- ordered Sn0.5Si0.125Ge0.375O2 (Imm2): r²SCAN+rVV10 formation enthalpy -1.98 eV per atom
- ZrTiSi2 (Pmc21): SevenNet-l3i5 (machine-learned potential) VRH shear modulus G 75.98 GPa, Hill-averaged Young's modulus 193.6 GPa, Poisson's ratio (Voigt–Reuss–Hill average) 0.274, longitudinal wave velocity of the polycrystalline aggregate 7.062 km/s, polycrystalline transverse sound velocity 3.939 km/s, elastic-constant Debye temperature T_D 512.4 K
- AuAg (R-3m), (10-11) surface, 7.5 Å film: DFT-PBE work function 4.78 eV
- Sr4BiSb (I4mm): DFT (LDA) ω_max(Γ) of the simulation cell 141.2 cm-1
- Ge2PBr (Pmn21), 2D sheet, 1 layer: rev-vdW-DF2 m_e* 0.19 m_0
- Cd6S4TeSe (C222): DFT-HSE06 computed E_gap 1.57 eV
- TaW2 (Fmmm), (001)-oriented surface, 20.2 Å film: DFT-PBE mean density of states in a window of roughly ±0.2 eV centred on E_F 0.548 states/eV per atom
- cubic SrZrO3 (Pm-3m): PET-MAD-S 1.6+D3(BJ) (machine-learned potential) atomic volume 14.1 Å3/atom; vs lab value: SrZrO3 (Pnma): volume 13.79 Å³/atom (diffraction)
- boron subphosphide (B6P) (R-3m), neutral missing B atom (V_B) (next to 6 B), 28-atom cell: DFT-PBE computed largest eigenvalue gap in the neighborhood of the Fermi level 0.763 eV, computed highest occupied to lowest unoccupied eigenvalue gap 0.000 eV; vs lab value: undoped B6P (rhombohedral, R-3m): band gap 3.4 eV (298 K, indirect)
- In4GaP5 (Imm2): PBE+D3(BJ) directional harmonic mean hole mass ⟨1/m_h*⟩⁻¹ 0.152 m_0
- ordered Sn0.25Si0.75 (P3m1), (11-20)-oriented surface, 8.0 Å film, hydrogen-capped: DFT (LDA) ionization energy 4.84 eV
- yttrium sesquiselenide (Y2Se3) (R-3m), 2D sheet, 3 layers: PBE+D3(BJ) computed smallest direct gap 2.267 eV
- Ga2CS (R3m), neutral missing Ga atom (V_Ga) (4-fold site), 28-atom cell: PW91 (remark: doubtful: the moment doesn't fit the electron count, so bands are partly filled on this k-mesh) net μ_spin per cell 0.782 Bohr magnetons, maximum site-projected spin moment 0.346 Bohr magnetons
- ordered SnS1.25Se0.75, 2D sheet: DFT-HSE06 (remark: doubtful) electron affinity (EA) 5.09 eV
- SiO2 (I41/amd), N substituting for O, 12.5% N: DFT-PBE net μ_spin per cell 1 Bohr magnetons
- ZrTi2N3 (P-3m1), Ta-for-Zr substitution (Ta_Zr), 1 in 4: DFT-PBE substitution energy E_sub 1.41 eV
- Sc2AlN3 (C2/m), (001) surface, 17.7 Å film: DFT-r2SCAN electron affinity (EA) 2.65 eV
- FeCo2Ni (P4/mmm): DFT-PBEsol mean density of states in a window of roughly ±0.4 eV centred on E_F 0.982 states/eV per atom, spin polarization ratio near the Fermi energy -42.04 %, VRH shear modulus G 106.8 GPa, Hill-averaged Young's modulus 277.6 GPa, C11 308.1 GPa, C12 199.2 GPa
- MgGeP2 (Pna21), (010) surface, 12.2 Å film: DFT-r2SCAN ionization energy 5.69 eV
- Al2PbGeI2 (P3m1), 2D sheet, 2 layers: PBE+D3 (remark: doubtful) cleaving energy 0.34 J m-2
- BeGeAs2 (R3m): DFT (LDA) atomic volume 19.2 Å3/atom
- PtNiSi2 (P4mm), (110) surface, 4.6 Å film: DFT (LDA) (remark: doubtful: the cells may differ in a second way, such as a distortion that only some of them made, so their differences needn't come from the stated change) mean density of states in a window of roughly ±0.2 eV centred on E_F 0.236 states/eV per atom
- CuGaI4 (I-4), neutral missing Ga atom (V_Ga), 30-atom cell: DFT-PBEsol computed largest eigenvalue gap in the neighborhood of the Fermi level 1.277 eV, computed highest occupied to lowest unoccupied eigenvalue gap 0.000 eV
- TiIrO4 (Cmmm): r²SCAN+D3(BJ)-ATM mean density of states in a window of roughly ±0.2 eV centred on E_F 0.370 states/eV per atom